Calculated properties

| Formula | Symmetry | System | observed | Method | Remark | Result |
|---|---|---|---|---|---|---|
| intermetallic Ta2Sn | No. 139 | - | - | PET-MAD-S 1.6 (machine-learned potential) | - | formation energy 0.00 eV/atom |
| Zr2AgGa | P4/mmm | - | - | r2SCAN | - | volume 19.1 Å³/atom |
| intermetallic RhPt3 | No. 47 | - | - | rMS-RPBEl | doubtful: it includes the strain energy of another functional's geometry | formation energy -0.01 eV/atom |
| Heusler MgNi2In | - | - | - | r2SCAN | - | formation energy -0.18 eV/atom |
| cesium sodium selenide (Cs3NaSe) | No. 221 | - | - | PET-MAD-S 1.6 (machine-learned potential) | - | bulk modulus 7 GPa |
| molybdenum hydride (Mo2H) | No. 141 | - | - | HSE06 | without LO-TO splitting | highest zone-center phonon 1319 cm-1 |
| HgPbSn2S3Se | Pm | - | - | WC | doubtful: it includes the strain energy of another functional's geometry | formation energy -0.37 eV/atom |
| tantalum iridium silicide (TaIrSi) | No. 216 | - | TaIrSi (Pnma): volume = 14.64 Å³/atom (diffraction) | TPSS | - | volume 17.3 Å³/atom |
| B82-Zr2Al | No. 194 | - | - | r2SCAN | without LO-TO splitting | highest zone-center phonon 302 cm-1 |
| aluminum arsenide (AlAs) | No. 136 | -3.6% strain along the [110] axis, no transverse cell relaxation | - | GFN1-xTB (tight binding) | - | energy relative to the unstrained cell 7.715 meV/atom; uniaxial stress, positive in tension -2.981 GPa |
| molybdenum titanium nitride (MoTi5N6) | No. 123 | - | - | GFN1-xTB (tight binding) | - | volume 9.2 Å³/atom |
| Al4PAs3 | No. 115 | - | - | PET-OMAD-S (machine-learned potential) | - | elastic constant C44 48.78 GPa; Poisson's ratio (Hill average) 0.277; Vickers hardness (empirical estimate) 5.615 GPa; longitudinal speed of sound in a polycrystal 5.958 km/s; transverse speed of sound in a polycrystal 3.311 km/s; elastic Debye temperature 390.3 K |
| intermetallic Au3In | No. 59 | -1.5% equibiaxial strain in (001) | - | PBEsol | - | lowest optical phonon at the zone centre (negative if imaginary) 38.56 cm⁻¹ |
| intermetallic LaCuZn2Al | No. 44 | - | - | LDA | doubtful: it includes the strain energy of another functional's geometry | formation energy -0.32 eV/atom |
| intermetallic Zr2PtPd | No. 65 | - | - | TM | - | density of states within about 0.2 eV of the Fermi level 1.080 states/eV per atom; mean Fermi velocity 4.293 10⁵ m/s |
| HgCd3S2Te2 | No. 156 | - | - | Stillinger-Weber (force field) | - | bulk modulus 48 GPa |